Calculated properties

Within HSE06@PBE, wurtzite germanium carbide(10-10) (P63mc, No. 186) (14.0 Å film, hydrogen-capped) is found to have an electron affinity of 1.42 eV.
A sheet of 1T-HfS2 (P-3m1) (2 layers) was studied in rev-vdW-DF2, where its theoretical band gap equals 1.24 eV. In experiments on bulk HfS2 (1T octahedral layered, P-3m1), the band gap is 1.96 eV.